Computed values

At the DFT (r2SCAN) level, Cs2Sn2S3 (I213) shows a formation energy from the elements of -0.92 eV per atom.

At the DFT (r2SCAN) level, GaN (Fm-3c, cubic) shows a formation energy from the elements of -0.35 eV per atom. Experimentally, GaN (P63mc) has a formation enthalpy of -37.7 kcal/mol (N2 equilibrium pressure).

According to r2SCAN+rVV10, K2NaAlH2F4 (I4/mmm, tetragonal) has a formation energy from the elements of -2.45 eV per atom.

According to r2SCAN+rVV10, As2TeO8 (P21/c, monoclinic) has a formation energy from the elements of -1.14 eV per atom.

At the r2SCAN+U level, BaNiO2 (P6/mmm) shows a formation energy from the elements of -1.92 eV per atom.

According to r2SCAN+U, GdCuO2 (R-3m, rhombohedral) has a formation energy from the elements of -2.58 eV per atom.

At the hybrid DFT (HSE06) level, Cs3VO4 (Pnma, orthorhombic) shows a formation energy from the elements of -2.19 eV per atom.

At the r2SCAN+rVV10 level, NbTeI3 (P2/c, monoclinic) shows a formation energy from the elements of -0.55 eV per atom.

At the r2SCAN+U level, Cs2NiO3 (Cmcm, orthorhombic) shows a formation energy from the elements of -1.14 eV per atom.

According to r2SCAN+rVV10, BiSbSe4 (Cm, monoclinic) has a formation energy from the elements of -0.29 eV per atom.

At the r2SCAN+rVV10 level, NaNbTe2 (P63/mmc, hexagonal) shows a formation energy from the elements of -0.77 eV per atom.

According to r2SCAN+rVV10, Rb3NaCuSiAs3 (P-6, hexagonal) has a formation energy from the elements of -0.44 eV per atom.

According to r2SCAN+rVV10, HgAl2S2 (P-6m2, hexagonal) has a formation energy from the elements of -0.77 eV per atom.

According to r2SCAN+rVV10, K3LiCuSiAs3 (P21/m, monoclinic) has a formation energy from the elements of -0.53 eV per atom.

According to DFT (r2SCAN), TaReB (Ima2, orthorhombic) has a formation energy from the elements of -0.49 eV per atom.

According to r2SCAN+rVV10, NaGaSe2 (I4/mcm, tetragonal) has a formation energy from the elements of -1.00 eV per atom.

According to r2SCAN+rVV10, Cs2SnI6 (Fm-3m) has a formation energy from the elements of -1.08 eV per atom.

According to DFT (r2SCAN), NaTlZn3O4 (P21/c, monoclinic) has a formation energy from the elements of -1.36 eV per atom.

According to DFT-PBEsol, Sr3Ca2ZrIr (P4/nmm, tetragonal) has a formation energy from the elements of -0.22 eV per atom.

At the DFT (r2SCAN) level, Ti3InC2 (P63/mmc, hexagonal) shows a formation energy from the elements of -0.89 eV per atom.

At the DFT (r2SCAN) level, NaZn2InTe4 (Pmn21, orthorhombic) shows a formation energy from the elements of -0.62 eV per atom.

At the r2SCAN+rVV10 level, InGeI3 (R3c, rhombohedral) shows a formation energy from the elements of -0.33 eV per atom.

At the DFT (r2SCAN) level, ScHf3C4 (Pm-3m, cubic) shows a formation energy from the elements of -0.92 eV per atom.

According to r2SCAN+rVV10, Ca2CdBi2 (Pm, monoclinic) (spin polarization neglected) has a formation energy from the elements of -0.80 eV per atom.

According to DFT (r2SCAN), LiCo3Ni4Si14 (C2/m, monoclinic) has a formation energy from the elements of -0.38 eV per atom.

At the DFT (r2SCAN) level, ScS (P63/mmc) shows a formation energy from the elements of -2.12 eV per atom. In the lab, ScS (Fm-3m) shows a formation enthalpy of -413 kJ/mol (powder, 298 K, mass-loss Knudsen effusion).

According to DFT (r2SCAN), ordered CsTa0.4Nb0.6O2F2 (I4/m, tetragonal) has a formation energy from the elements of -3.17 eV per atom.

At the DFT-PBEsol level, Ni6Si2B (P-62m) shows a formation energy from the elements of -0.55 eV per atom.

At the r2SCAN+rVV10 level, Rb2GeSbS4I (P21, monoclinic) shows a formation energy from the elements of -0.91 eV per atom.

According to r2SCAN+U, Nd3Ni2Ta3O14 (C2, monoclinic) has a formation energy from the elements of -3.11 eV per atom.

According to hybrid DFT (HSE06), Lu2AlO3(PO4) (Cm, monoclinic) has a formation energy from the elements of -3.22 eV per atom.

At the DFT (r2SCAN) level, Pd2B (Fm-3m) shows a formation energy from the elements of -0.15 eV per atom.